Calculated properties

Re₃N (No. 187)
functional: the RPA on the bulk modulus (on r²SCAN's orbitals)
RPA bulk modulus: 393 GPa
observed: bulk modulus 395 GPa (hexagonal, powder, experimental bulk modulus from cited work)